DFT results

r2SCAN gives Pt7MnN16 [No. 148] a mean atomic volume of 9 Å³/atom.
r2SCAN gives BiLaO3 [No. 161] a mean atomic volume of 17 Å³/atom.
r2SCAN gives La3RuSn2 [Pnma] a mean atomic volume of 30 Å³/atom.
r²SCAN+rVV10 gives Pt3Sb4Te2 [No. 157] a mean atomic volume of 24 Å³/atom.
r²SCAN+rVV10 gives SnCdAg2Se2S2 [No. 5] a mean atomic volume of 26 Å³/atom.
r2SCAN gives CeNaSe2 [No. 166] a mean atomic volume of 28 Å³/atom.
HSEsol predicts that CaCs2Te2 [No. 72] has a mean atomic volume of 49 Å³/atom.
r2SCAN gives Ca3Pt2Si2 [Pbcm] a mean atomic volume of 21 Å³/atom.
r²SCAN+rVV10 gives matlockite-type BaBrF a mean atomic volume of 25 Å³/atom. Experimentally, it has a volume of 25.20 Å³/atom (diffraction).
r2SCAN gives Ni12FeGe3 [No. 123] a mean atomic volume of 11 Å³/atom.
r2SCAN gives BiRbO2 [No. 15] a mean atomic volume of 21 Å³/atom.
r²SCAN+rVV10 gives TaSn8Hg7Ag16Se32 [No. 8] a mean atomic volume of 28 Å³/atom.
r2SCAN gives Mo20B11P [No. 89] (ISPIN = 1) a mean atomic volume of 12 Å³/atom.
r²SCAN+rVV10 predicts that Ag3PTe4 [No. 121] (ISPIN = 1) has a mean atomic volume of 30 Å³/atom.
r2SCAN predicts that Sc4SeS2 [No. 63] has a mean atomic volume of 19 Å³/atom.
r²SCAN+rVV10 gives VFe2Se3 [No. 59] a mean atomic volume of 20 Å³/atom.
r²SCAN+rVV10 predicts that NaCl-type NdTe has a mean atomic volume of 32 Å³/atom. As measured, NdTe (Fm-3m) has a volume of 30.69 Å³/atom (diffraction).
r2SCAN predicts that AlGeO2 [No. 166] has a mean atomic volume of 11 Å³/atom.
r2SCAN predicts that RhCa [No. 63] has a mean atomic volume of 21 Å³/atom.
r2SCAN predicts that SnS2 [No. 227] has a mean atomic volume of 24 Å³/atom.
r2SCAN predicts that CdPo [No. 216] has a mean atomic volume of 38 Å³/atom. Measurements on it find a volume of 37.01 Å³/atom (diffraction).
r²SCAN+rVV10 gives Tl5Ag3P4S12 [No. 15] a mean atomic volume of 24 Å³/atom.
r²SCANh gives Zr16Pb15AgO48 [No. 146] a mean atomic volume of 14 Å³/atom.
r²SCAN+rVV10 gives BeP2 [No. 15] a mean atomic volume of 16 Å³/atom.
r²SCAN+rVV10 gives Rh3Te4 [No. 12] a mean atomic volume of 22 Å³/atom.
r2SCAN gives GaCo9B8C [No. 63] (ISPIN = 1) a mean atomic volume of 8 Å³/atom.
r2SCAN predicts that LiY3Ga2 [P4/mmm] has a mean atomic volume of 24 Å³/atom.
HSE06+D3 gives CuAlP2Se6 [R3] a mean atomic volume of 21 Å³/atom.
r2SCAN predicts that Al8Mn4U [No. 139] has a mean atomic volume of 16 Å³/atom. Experiment gives it a volume of 15.17 Å³/atom (diffraction).
r²SCAN+U gives CaMoO3 [Pnma] a mean atomic volume of 12 Å³/atom. When it is measured, the volume is 11.84 Å³/atom (diffraction).
HSE06 predicts that AlLaH6 [No. 166] has a mean atomic volume of 10 Å³/atom.
r²SCAN+U+rVV10 predicts that MnCs2Cl5 [No. 123] has a mean atomic volume of 32 Å³/atom.